DFT results

## BaZnAl3 in I4mm
hybrid DFT (HSE06) results
computed band gap: 0.00 eV

## Pb3GeSe4 in P4/mmm, No. 123, in the unit cell of Pb3SnSe4
HISS results
computed band gap: 0.79 eV

## Ta3Cu2 in I4/mmm, No. 139
HISS results
computed band gap: 0.00 eV

## Sb2S3 (antimony sulfide) in P21/m, No. 11
HISS results
computed band gap: 1.68 eV
experiment: Sb2S3 (Pnma): band gap 1.7 eV (0 K)

## ordered Al2CS0.5Se0.5 in I-4, No. 82
AM05 results
computed band gap: 1.37 eV

## NaBC in P-6m2, No. 187
hybrid DFT (HSE06) results
computed band gap: 0.98 eV

## La3HF2Cl6 in Cm, No. 8
rVV10 results
computed band gap: 3.85 eV

## ordered TlGaSe1.5Te0.5 in R3m, No. 160, +0.8% isotropic strain within the (0001) plane
PBE0+SOC results
computed band gap: 0.84 eV

## BeHgCd2S4 in R3m, No. 160
B3LYP results
computed band gap: 1.90 eV

## LiOH in Ama2
hybrid DFT (HSE06) results
computed band gap: 6.56 eV

## Ga3NSb2 in F222, No. 22
hybrid DFT (HSE06) results
computed band gap: 0.00 eV

## Na2AgAsS4 in I-4, No. 82
hybrid DFT (HSE06) results
computed band gap: 2.39 eV

## SrPd2SiAs in I4mm, No. 107
HSE12 results
computed band gap: 0.00 eV

## D019 Ti3In in P63/mmc
hybrid DFT (HSE06) results
computed band gap: 0.00 eV

## PbSnO3 (lead metastannate) in Cmcm, No. 63
hybrid DFT (HSE06) results
computed band gap: 3.22 eV
experiment: PbSnO3 (Fd-3m): band gap 2.8 eV (powder, UV-vis diffuse reflectance)

## TaNi5 in P-62m, -1.5% uniaxial strain along [0001]
r2SCAN+SOC results
computed band gap: 0.00 eV